DFT results

Crystal	Symmetry	System	Method	Remark	Result	experimental value
hexagonal Li3P	P6_3/mmc, no. 194	-	PBEsol	doubtful	unit-cell edge length c 7.558 Å; average nearest-neighbour interatomic distance 2.476 Å	a = 4.273, c = 7.595 Å (Na3As type)
wurtzite AlN	P63mc	+1% biaxial strain in the (10-10) plane	PBEsol	-	unit-cell edge length c 5.039 Å; crystallographic density Dx 3.204 g/cm³; average nearest-neighbour interatomic distance 1.897 Å; distance from nitrogen to the closest atom in its first coordination shell 1.897 Å; longest N bond length in the first coordination shell 1.916 Å; strain perpendicular to the (10-10) plane -0.631 %	unstrained AlN (P63mc): density = 3.255 g/cm³ (ceramic, 98-99.8% purity); unstrained AlN (wurtzite, P63mc): a = 3.111, c = 4.978 Å (bulk macrocrystals)
hcp La	-	under biaxial strain of -2.25% in the (10-10) plane	r2SCAN	-	unit-cell edge length c 5.873 Å; crystallographic density Dx 6.267 g/cm³; average nearest-neighbour interatomic distance 3.664 Å; distance from lanthanum to the closest atom in its first coordination shell 3.664 Å; longest La bond length in the first coordination shell 3.842 Å; strain perpendicular to the (10-10) plane 1.593 %	unstrained La (hexagonal close-packed, P63/mmc): density = 6.17 g/cm³ (293 K)
AlB2-type MgB2	-	-1.5% uniaxial strain parallel to [11-20]	PBEsol	-	unit-cell edge length c 3.511 Å; crystallographic density Dx 2.710 g/cm³; average nearest-neighbour interatomic distance 1.995 Å; distance from boron to the closest atom in its first coordination shell 1.755 Å; longest B bond length in the first coordination shell 1.760 Å; average transverse strain 0.211 %	unstrained MgB2 (AlB2 type, P6/mmm): density = 2.62 g/cm³ (powder, directly measured); unstrained MgB2 (hexagonal, P6/mmm): a = 3.086, c = 3.521 Å (powder, 300 K, diffraction)
AlBP2	P-4m2, no. 115	-2% uniaxial strain parallel to [100]	PBEsol	-	unit-cell edge length c 5.244 Å; crystallographic density Dx 2.677 g/cm³; average nearest-neighbour interatomic distance 2.095 Å; distance from boron to the closest atom in its first coordination shell 2.019 Å; longest B bond length in the first coordination shell 2.041 Å; average transverse strain 0.336 %	-
InAlP2	P-4m2	-2.4% uniaxial strain along [100]	PBEsol	-	unit-cell edge length c 5.736 Å; crystallographic density Dx 3.759 g/cm³; average nearest-neighbour interatomic distance 2.409 Å; distance from indium to the closest atom in its first coordination shell 2.516 Å; longest In bond length in the first coordination shell 2.524 Å; average transverse strain 0.666 %	-
GaAlO3	R3m, no. 160	under biaxial strain of +1.5% in the (0001) plane	rev-vdW-DF2	doubtful	unit-cell edge length c 18.32 Å; longest Al bond length in the first coordination shell 2.071 Å; strain perpendicular to the (0001) plane -6.135 %	-
NaAsCO	R3m, no. 160	-	PBEsol	doubtful	unit-cell edge length c 16.11 Å	-